Task: estimate the DFT (PBEsol) result for HgBaAsH [P4/nmm] (ε_biax = -1.5% in the (001) plane).
Answer: a 4.462 Å, D_calc 7.952 g/cm³, ⟨dNN⟩ 2.710 Å, minimum first-shell distance around H 2.613 Å, largest H–ligand distance in the first coordination shell 2.613 Å and out-of-plane strain normal to (001) 3.025 %

Q: What does HSE06+D3 give for body-centered cubic sulfur(VI) fluoride (under 2 GPa pressure) (remark: doubtful: two programs disagree under rVV10)?
A: The a is 5.561 Å and the (V − V0)/V0 is -10.74 %.
Experiment gives SF6 (Im-3m) at ambient pressure a = 5.89 Å (190 K, neutron powder diffraction).

Q: What does r2SCAN+D3(BJ) give for ScClI2 [Cm]?
A: The a is 13.74 Å, the b-axis length is 4.413 Å, the cell length c is 6.084 Å, the D_calc is 3.322 g/cm³, the ⟨dNN⟩ is 2.502 Å and the average Cl nearest-neighbor distance is 2.270 Å.

Q: What does r2SCAN meta-GGA give for Ga2Co3Mn [P2/m]?
A: The a is 4.015 Å, the b-axis length is 2.904 Å, the cell length c is 6.343 Å, the D_calc is 8.785 g/cm³, the ⟨dNN⟩ is 2.452 Å and the average distance between Mn and its 14 nearest neighbours is 2.638 Å.